{"formula": "3R-GaSe", "case": "2D form, 1 layer", "lab value": "GaSe (P-6m2): ionisation energy 5.4 eV (ultraviolet photoemission in ultrahigh vacuum)", "xc": "HSE06+D4", "ionization potential [eV]": 6.4}
{"formula": "GeSiO4", "sg": "Cmmm, #65", "case": "(010) facet, 6.1 Å film", "xc": "HSE06@PBE", "ionization potential [eV]": 9.3}
{"formula": "InGaZnO4", "sg": "R3m", "case": "(11-20) surface, 5.0 Å film", "xc": "r²SCAN", "ionization potential [eV]": 5.9}
{"formula": "wurtzite ZnO", "sg": "P63mc", "case": "(10-10) surface, 11.2 Å film", "lab value": "ionisation energy 7.82 eV ((10-10) face)", "xc": "PBEsol", "ionization potential [eV]": 5.8}
{"formula": "scheelite-type CaZnF4", "case": "(001) facet, 8.2 Å film", "xc": "PBEsol", "ionization potential [eV]": 8.3}
{"formula": "CdGeCl6", "case": "sheet", "xc": "r²SCAN", "ionization potential [eV]": 8.1}
{"formula": "SrH2", "case": "thin film exposing the (111) face, about 10 Å thick, with Cl for the outermost H", "xc": "HSE06", "ionization potential [eV]": 7.1}
{"formula": "GaAlSb2", "sg": "P3m1", "case": "(11-20) surface, 6.6 Å film", "xc": "r²SCAN+rVV10", "ionization potential [eV]": 5.2}
{"formula": "AlSe", "sg": "C2/m", "case": "sheet, 4 layers", "xc": "r²SCAN", "ionization potential [eV]": 5.1}
{"formula": "α-cristobalite GeO2", "sg": "P41212, #92", "case": "(001) facet, 10.8 Å film", "xc": "SCAN", "ionization potential [eV]": 8.3}
{"formula": "wurtzite MgTe", "case": "(10-10) facet, 4.0 Å film", "xc": "PBE", "ionization potential [eV]": 5.8}
{"formula": "AlGa2As3", "sg": "P3m1, #156", "case": "(11-20) facet, 4.0 Å film", "xc": "HSE06@PBE", "ionization potential [eV]": 5.8}
{"formula": "anatase TiO2", "sg": "I41/amd", "case": "(110) surface, 6.7 Å film", "lab value": "TiO2 (anatase, I41/amd): ionisation energy 7.3 eV (valence band maximum relative to vacuum)", "xc": "PBE", "ionization potential [eV]": 6.5}
{"formula": "In3GaSe3S", "case": "2D form", "xc": "vdW-DF-cx", "ionization potential [eV]": 6.0}
{"formula": "Al5PAs4", "sg": "R3m", "case": "(11-20) surface, 8.0 Å film", "xc": "r²SCAN", "ionization potential [eV]": 5.7}
{"formula": "carobbiite (KF)", "case": "(001) facet, 10.8 Å film", "lab value": "KF (Fm-3m): ionisation energy 10.44 eV (photoelectric threshold)", "xc": "PBE+D4", "ionization potential [eV]": 5.9}